First-principles data

When MnSn2 [I4/mcm] (+2.4% uniaxial strain along [001], other dimensions held) is calculated with SevenNet-l3i5 (machine-learned potential), the energy relative to the unstrained structure is 3.684 meV/atom and the σ (uniaxial, tension positive) is 2.268 GPa.
When Al₄Ga₂PSb₅ [P3m1] is calculated with evGW0@r2SCAN, the optical absorption threshold at 10 per micron is 2.754 eV, the power reflection coefficient at 589 nm is 32.05 %, the refractive index at 589 nm is 3.605, the Im(ñ) at 589 nm is 0.121, the refractive index at 193 nm is 1.117 and the Im(ñ) at 193 nm is 2.798.
We ran rev-vdW-DF2 on Ag₂As₄Ca₃Sn₂ [P-3m1] (+1% isotropic strain within the (0001) plane) and found that its cell volume per atom is 25.5 Å^3/atom.
We ran SevenNet-0 (machine-learned potential) on Mn₂SnV [P4/mmm] and found that its Voigt–Reuss–Hill shear modulus is 54.64 GPa, its modulus of elasticity (Hill average) is 142.1 GPa, its single-crystal elastic constant C11 is 227.5 GPa, its single-crystal elastic constant C12 is 122.2 GPa, its single-crystal elastic constant C13 is 100.8 GPa and its single-crystal elastic constant C33 is 103.2 GPa.
When O₈Sr₃V₂ [C2] (-1.6% isotropic strain within the (001) plane) is calculated with DFT (PBEsol) (remark: doubtful), the hole effective mass (harmonic mean over directions) is 1.886 m0.
When BiGaO₃ [P4mm] is calculated with TASK, the hole effective mass (harmonic mean over directions) is 0.750 m0.
When cubic perovskite LaO₃Ti is calculated with DFT (r2SCAN), the volumetric mass density is 6.394 g/cm3, the average nearest-neighbor distance is 2.131 angstrom, the lattice constant a is 3.936 angstrom and the average nearest-neighbor distance at the 6-coordinate Ti site is 1.968 angstrom. When it is measured, a = 3.92 Å (diffraction).
When PtIn2SnO6 [R3] is calculated with DFT (PBEsol), the cell volume per atom is 12.8 Å^3/atom.
We ran MACE-MPA-0+D3(BJ) (machine-learned potential) on La2LuAlO6 [I4/m] (remark: without LO-TO splitting) and found that its ω_max(Γ) is 727 cm^-1.
We ran DFT (r2SCAN) on PbRb₂S₂ [Ibam] and found that its electron band mass is 1.06 m0.
When HfLa₂O₆Pb [R3] is calculated with TASK, the hole effective mass (harmonic mean over directions) is 2.699 m0.
When Ba₂GaNbO₆ [P4/mmm] (-0.8% [100] uniaxial strain) is calculated with hybrid DFT (HSE06), the c-axis length is 8.199 angstrom, the volumetric mass density is 6.743 g/cm3, the average nearest-neighbor distance is 2.129 angstrom, the minimum first-shell distance around Ba is 2.726 angstrom, the longest Ba–neighbour distance in the first coordination sphere is 3.009 angstrom and the strain averaged over the two transverse directions is 0.245 %.
When AgCu₅Ni₂ [C2/m] (under biaxial strain of +2% in the (010) plane, other dimensions fixed) is calculated with hybrid DFT (HSE06), the computed E_gap is 0.00 eV.
We ran DFT (PBEsol) on B₂Fe [P6/mmm] (remark: without LO-TO splitting) and found that its ω_max(Γ) is 809 cm^-1.
When CaF₆Mo [Fm-3m] is calculated with SCAN, the DOS within ~0.2 eV of E_F is 0.940 states/eV per atom, the near-E_F spin polarization is 100 % and the highest spin moment of any atom is 1.741 μB.
When Br₂ClTi [Amm2] (+1% isotropic strain within the (100) plane) is calculated with HSE06+D3, the computed direct gap E_g,dir is 1.712 eV, the energy relative to the unstrained structure is 0.324 meV/atom and the average of the two in-plane principal stresses (tension taken as positive) is 0.190 GPa.